crystal & symmetry & system & lab value & method & remark & highest Γ-point phonon frequency [cm⁻¹] \\
\hline
orthorhombic NaRb₃H₄ & Pmmm & - & - & DFT (LDA) & without LO-TO splitting & 844 \\
tetragonal RuNi & P4/mmm & [001]–[100] shear strain: +1.5% & - & DFT (LDA) & without LO-TO splitting & 252 \\
Ga5AlN6 & P3m1 & -2.4% biaxial strain in the (10-10) plane & - & DFT (r2SCAN) & without LO-TO splitting & 830 \\
rhombohedral Na₂Li₂OSe & R-3m & - & - & MACE-MPA-0 (machine-learned potential) & without LO-TO splitting & 406 \\
hexagonal Pt₆Ge₂Si & P-62m & - & - & SevenNet-0 (machine-learned potential) & without LO-TO splitting & 332 \\
tetragonal Sb₂S₂Te & I4₁md & - & - & MACE-MPA-0 (machine-learned potential) & doubtful: it relaxed to a cell whose proportions differ from the given one's by over 8%; without LO-TO splitting & 327 \\
cubic YRh₃C & Pm-3m & +3% axial strain along [111] at fixed cross-section & - & DFT (PBEsol) & without LO-TO splitting & 347 \\
hexagonal InAlO₃ & P6₃/mmc & at p = 3 GPa & - & DFT (PBEsol) & without LO-TO splitting & 778 \\
hexagonal InTe (indium monotelluride) & P6₃/mmc & in the InSe lattice & - & vdW-DF-cx & without LO-TO splitting & 243 \\
Bi2LuAlO6 & P4/mmm & - & - & CHGNet 0.3.0 (machine-learned potential) & without LO-TO splitting & 815 \\
orthorhombic AgCuCoSn & Pmm2 & - & - & PET-OMat-S (machine-learned potential) & without LO-TO splitting & 227 \\
cubic perovskite yttrium orthoaluminate & Pm-3m & - & - & MACE-MPA-0 (machine-learned potential) & without LO-TO splitting & 745 \\
Al3Sn & I4/mmm & - & - & PET-OMat-S (machine-learned potential) & without LO-TO splitting & 223 \\
trigonal Te & P3121 & -2% uniaxial strain along [11-20] & unstrained Te (crystalline tellurium, P3121): highest zone-centre phonon 142 cm⁻¹ (Raman scattering) & PBE+D3(BJ) & without LO-TO splitting & 127 \\
monoclinic GeC₂O₆ & C2 & - & - & MACE-MPA-0 (machine-learned potential) & without LO-TO splitting & 1063 \\
tetragonal SnO₂ (tin dioxide) & P4₂/mnm & in the TiO₂ lattice & unstrained SnO2 (rutile, P42/mnm): highest zone-centre phonon 777 cm⁻¹ (single crystal, B2g mode) & DFT (LDA) & without LO-TO splitting & 976 \\
hexagonal PtPdSi & P-62m & (0001) biaxial strain, ε_∥ = -1.5%, ε_⊥ = 0 & - & SevenNet-l3i5 (machine-learned potential) & without LO-TO splitting & 377 \\
PbI₂ (lead(II) iodide) & - & atomically thin sheet & - & DFT (PBEsol) & without LO-TO splitting & 123 \\
monoclinic Zr₃PtSi₄ & Pm & - & - & SevenNet-0 (machine-learned potential) & without LO-TO splitting & 374 \\
PtCu6Al & R-3m & - & - & EAM (force field) & without LO-TO splitting & 294 \\
trigonal SiO₂ (silica) & P3₁21 & - & highest zone-centre phonon 1157 cm⁻¹ (1.5 K, infrared reflectivity fit) & DFT (PBE) & without LO-TO splitting & 1139 \\
W3AlC2 & P63/mmc & - & - & DFT (PBE) & without LO-TO splitting & 640 \\
2H-cuprous aluminate & - & biaxially strained by +2.4% in the (0001) plane & unstrained CuAlO2 (delafossite, R-3m): highest zone-centre phonon 767 cm⁻¹ (powder, Raman spectroscopy) & PBEsol+D3(BJ) & without LO-TO splitting & 824 \\
trigonal YAlN₂ & P3m1 & - & - & DFT (PBEsol) & without LO-TO splitting & 752 \\